r²SCAN gives a (001) slab of ZrHf₄N₆ in No. 63 a WF of 3.74 eV.
GGA-PBEsol gives a (010) slab of InHf₃N in No. 63 a WF of 4.74 eV.
r²SCAN gives a (101̄) slab of RuNiTh₂ in No. 11 (NM calculation) a WF of 3.01 eV.
r²SCAN predicts that a (111) slab of rock-salt InSe has a WF of 3.90 eV. In experiments on InSe (R3m), the work function is 4.5 eV ((001) face, XPS secondary-electron cutoff).